AgAuLaPd$_2$Pt (Cm) by r2SCAN meta-GGA -> density of states within about 0.4 eV of the Fermi level 0.485 states/eV per atom, highest zone-centre vibration of the computed cell 247.3 cm⁻¹, energy of mixing from LaPd2Pt2Ag and LaPd2Au2Ag in the Imm2 structure 0.735 meV/atom
ClLuO$_4$Sb$_2$ (P4/mmm), +1.6% biaxial strain parallel to (100) by MS0 -> energy relative to the unstrained cell 2.020 meV/atom, mean in-plane stress, positive in tension 1.654 GPa
HfV$_5$ (P$\bar{3}$m1), using the NbV$_5$ cell parameters by r2SCAN+SOC -> density of states within about 0.2 eV of the Fermi level 1.512 states/eV per atom
AgAlSeTe (I2$_1$2$_1$2$_1$) by PET-OMAD-S (machine-learned potential) -> shear modulus (Hill average) 15.46 GPa, Young's modulus (Hill average) 42.11 GPa, Poisson's ratio (Hill average) 0.362, longitudinal speed of sound in a polycrystal 3.685 km/s, transverse speed of sound in a polycrystal 1.714 km/s, elastic Debye temperature 191.7 K
O$_6$PtSeSr (P312) by r2SCAN meta-GGA -> density 6.351 g/cm³, mean distance to the nearest neighbour 1.917 Å, lattice constant a 5.065 Å, lattice constant c 5.387 Å, mean distance from the Se site to its 6 nearest neighbours 1.821 Å
Be4SeO7 (F-43m) by DFT (PBEsol) -> bulk modulus 190 GPa
SrIrZn2 (R3m) by DFT (PBEsol) -> phonon-limited resistivity at 300 K 31 μΩ cm
CaCrMnP$_2$ (I$\bar{4}$m2), +3% biaxial strain parallel to (100) by PET-OMat-S (machine-learned potential) -> volume 17 Å³/atom
ordered Zr$_{1.5}$Ti$_{0.5}$N (Amm2) by PET-MAD-S 1.6 (machine-learned potential) (remark: without LO-TO splitting) -> top optical phonon 543 cm-1
SrRu2GeP (I4mm) by r2SCAN meta-GGA -> resistivity from phonons at 300 K (in the basal plane) 25.02 μΩ cm, resistivity from phonons at 300 K (along c) 19.04 μΩ cm, electron-phonon coupling constant λ 0.312, electrons' mean free path at 300 K 7.749 nm
Pb$_2$Rb$_2$Se$_4$Sr (C2/m) by PET-MAD-S 1.6 (machine-learned potential) -> elastic Debye temperature 132.3 K
Ta3VGa4 (Cm) by DFT (PBEsol) -> volume 16 Å³/atom
fcc palladium, +1.5% biaxial strain parallel to (111) by DFT (PBEsol) -> resistivity from phonons at 300 K (in the basal plane) 8.716 μΩ cm, resistivity from phonons at 300 K (along c) 7.827 μΩ cm, electron-phonon coupling constant λ 0.353, electrons' mean free path at 300 K 7.319 nm; vs experiment: unstrained Pd (Fm-3m): resistivity 11 μΩ cm (293 K), resistivity 10.54 μΩ cm (293 K)
Zr2SSeTe2 (Imm2) by DFT-LDA (remark: doubtful: the gap is so narrow that the bands may be crossed or inverted) -> theoretical smallest direct gap 0.240 eV
InTe (Fm-3m) by HISS -> volume 30 Å³/atom; vs experiment: volume 29.22 Å³/atom (diffraction)
Y4ZnGa3 (P4/mmm) by rev-vdW-DF2 -> density of states within about 0.2 eV of the Fermi level 0.545 states/eV per atom
La$_2$PRu (Amm2) by r2SCAN meta-GGA -> phonon-limited resistivity at 300 K 124 μΩ cm
BaGa6 (P4/mmm) by optPBE-vdW -> volume 23 Å³/atom
Cu (copper) (Fm$\bar{3}$m), ε_[001] = -2%, uniaxial by r2SCAN meta-GGA -> resistivity times mean free path, ρλ (in the basal plane) 6.524 10⁻¹⁶ Ω m², resistivity times mean free path, ρλ (along c) 6.615 10⁻¹⁶ Ω m², energy relative to the unstrained cell 0.517 meV/atom, uniaxial stress, positive in tension -1.062 GPa
Cd$_2$S$_2$Se$_2$Sn (Fmm2) by DFT (PBEsol) -> volume 27 Å³/atom
CoInMoRh$_5$ (Pmmm) by HSEsol -> theoretical band gap 0.0 eV
Ba$_2$H$_7$Tc (Cm), +4.5% [001]/[010] shear strain by optB88-vdW -> theoretical smallest direct gap 1.720 eV
Au$_2$LaZn$_2$ (I4/mmm), ε_[001] = +1.5%, uniaxial by HSE06 hybrid DFT -> lowest optical phonon at the zone centre (negative if imaginary) 58.82 cm⁻¹
Cd3Hg3S2Se4 (P-3m1), on the lattice of Cd3Sn3S2Se4 by TM -> density of states within about 0.4 eV of the Fermi level 0.347 states/eV per atom